Calculated properties

compound & symmetry & system & functional & remark & bulk modulus B_0 [GPa] & experiment \\
\hline
tetragonal ordered ZnS₀.₅Te₀.₅ & P4̄m2 & - & PBE+D3 & - & 60 & - \\
cubic intermetallic SrGa₃ & Pm3̄m & - & PBEsol & - & 45 & - \\
wurtzite indium monoantimonide & P6₃mc & started as wurtzite & vdW-DF-C09 & - & 42 & InSb (F-43m): bulk modulus = 48.31 GPa \\
monoclinic barium strontium zinc oxide (BaSr₂Zn₃O₆) & C2 & - & MACE-MPA-0 (machine-learned potential) & - & 82 & - \\
rock-salt lead monoselenide & - & - & r2SCAN+rVV10 & - & 56 & bulk modulus = 47.9 GPa (rock salt, 298 K, high-pressure neutron powder diffraction) \\
orthorhombic ordered InP₀.₂₅Sb₀.₇₅ & Pmm2 & - & LDA & - & 51 & - \\
monoclinic magnesium cadmium zinc oxide (MgCd₃Zn₃O₇) & Cm & - & MACE-MPA-0 (machine-learned potential) & - & 104 & - \\
MgBe2N2 & P-3m1 & - & LDA & - & 205 & - \\
cassiterite (tin(IV) oxide) & - & - & rigid-ion Morse (force field) & - & 214 & bulk modulus = 212.3 GPa (cassiterite (rutile structure), 298 K, adiabatic) \\
trigonal Al₂As₇Ga₆N & P3m1 & - & MACE-MPA-0 (machine-learned potential) & - & 73 & - \\
orthorhombic AlGa₂N₂Sb & Imm2 & - & PET-MAD-S 1.6 (machine-learned potential) & doubtful: it relaxed to a cell whose proportions differ from the given one's by over 8% & 49 & - \\
orthorhombic ordered HfSi₀.₅Ge₀.₅O₄ & Imm2 & - & SevenNet-0+D3(BJ) (machine-learned potential) & - & 212 & - \\
triclinic scandium gallium aluminum nitride (Sc₂GaAl₃N₆) & P1̄ & - & PET-OMAD-S (machine-learned potential) & - & 221 & - \\
tetragonal ordered Si₂.₅Ge₀.₅C₂ & I4̄m2 & - & MACE-MPA-0 (machine-learned potential) & - & 170 & - \\
trigonal tungsten rhenium oxide (W₂ReO₉) & P3̄m1 & - & PET-OMAD-S (machine-learned potential) & - & 237 & - \\
InAlO3 & R3m & - & SevenNet-l3i5+D3(BJ) (machine-learned potential) & - & 185 & - \\
rhombohedral ordered Ga₀.₅Al₀.₅P & R3m & - & PET-OMat-S (machine-learned potential) & - & 78 & - \\
cubic barium magnesium germanide (BaMgGe) & F4̄3m & - & SevenNet-l3i5 (machine-learned potential) & - & 39 & - \\
V4NbC5 & I4/mmm & - & PET-OMat-S (machine-learned potential) & - & 274 & - \\
Al2PAs & R-3m & - & GFN1-xTB (tight binding) & - & 88 & - \\
orthorhombic iridium ditelluride & Pnnm & - & PBE & - & 103 & IrTe2 (P-3m1): bulk modulus = 132 GPa \\
MnPtNi2 & R-3m & - & PET-OMat-S (machine-learned potential) & not the ground state & 155 & - \\
cubic intermetallic NbWCo₄ & F4̄3m & - & PET-OMat-S (machine-learned potential) & - & 227 & - \\
tetragonal Cl₄La₃O₄Y & I4mm & - & MACE-MPA-0 (machine-learned potential) & - & 61 & - \\